r2SCAN+rVV10 predicts that delta-HAlO2 (No. 31) has a volume of 7 Å³ per atom. In experiments on HAlO2 (Pmn21), the volume is 7.05 Å³/atom (diffraction).
r2SCAN meta-GGA gives SbCuS2 (No. 156) a mean electron mass of 0.19 electron masses.
PET-OMAD-S (machine-learned potential) predicts that Mo2TiNb (No. 65) has a bulk modulus of 185 GPa.
rSCAN predicts that SrSe (Fm-3m) (on the lattice of BaSe) has a hole mass (harmonic mean over directions) of 0.519 m_e.